revPBE predicts that the (1 1 0) surface of β-LiPb (d_slab = 5.0 Å) (remark: doubtful: it includes the strain energy of another functional's geometry) has an E_surf of 0.36 J m-2.
r²SCAN gives a neutral C vacancy in ZrNbC2 in R-3m (28-atom cell, from the pure elements) an energy of formation of 0.77 eV.
GGA-PBE gives a Te atom occupying a P lattice site in InGaPSb in P3m1 (1 in every 9, with +2% equibiaxial strain parallel to (0001) in the ordered crystal's frame) an electronic DOS in a window of about ±0.4 eV centered on the Fermi energy of 0.190 states/eV per atom.
PET-OMat-S (machine-learned potential) predicts that Heusler LiAg2In has a cell volume per atom of 18.4 Å3/atom. Experimentally, LiAg2In (Fm-3m) has a volume of 17.72 Å³/atom (diffraction).